Calculated properties

[GGA-PBEsol] perovskite magnesium metagermanate (Pnma, no. 62): volume per atom = 9.3 A^3/atom; vs measured: MgGeO3 (C2/c): volume 10.88 Å³/atom (293 K, diffraction)
[PET-OMAD-S (machine-learned potential)] beta-dimolybdenum nitride, +3% (001) biaxial strain: volume per atom = 12.2 A^3/atom; vs measured: unstrained Mo2N (I41/amd): volume 11.76 Å³/atom (diffraction)